HSE06@PBE predicts that RuLaBa2O6 (P-1, triclinic) (at 5 gigapascals) has a calculated VBM–CBM gap of 2.13 eV.

PBE predicts that Ni3PtGeSi3 (Pm, monoclinic) has a ΔEf of -0.47 eV per atom.

PBEsol predicts that PbHfBa2O6 (P4/mmm, tetragonal) (under biaxial strain of +0.75% in the (001) plane) has an E(ε) − E(0) of 1.441 meV atom⁻¹ and an average in-plane stress (tensile positive) of 2.317 GPa.

PBE+D3(BJ) gives PbHgI4 (R-3m) a lowest zone-center optical phonon frequency (negative if imaginary) of 14.77 cm-1.

GFN1-xTB (tight binding) gives HfSi7C8 (P3m1, trigonal) (remark: doubtful) an electron effective mass m* of 5.21 m₀.

r2SCAN gives Mo2TaZrSi4 (Pmm2, orthorhombic) a D(E) averaged from about 0.2 eV below to about 0.2 eV above EF of 0.526 states/eV per atom.

PBE predicts that SrSi2 (P-3m1, trigonal) has a lowest zone-center optical phonon frequency (negative if imaginary) of 146.4 cm-1.

EAM (force field) gives Cu2AgNi (P-3m1, trigonal) a lowest zone-center optical phonon frequency (negative if imaginary) of 51.86 cm-1.

PBEsol predicts that Nb2B (P-3m1, trigonal) has a ΔEf of -0.31 eV per atom.

PW91 gives wurtzite AlAs a volume of 23.5 Å³ per atom. In the lab, AlAs (F-43m) shows a volume of 22.67 Å³/atom (diffraction).

rev-vdW-DF2 predicts that Ru2FeSn (Fm-3m) has a bulk modulus of 213 GPa.

PBEsol predicts that ordered Zr0.5Ti0.5O2 (Pmn21, orthorhombic) (under biaxial strain of -1.5% in the (001) plane) has a calculated Eg^dir of 2.218 eV. In experiments on unstrained Zr0.5Ti0.5O2 (alloy, Pbcn), the band gap is 3.65 eV (diffuse reflectance at room temperature).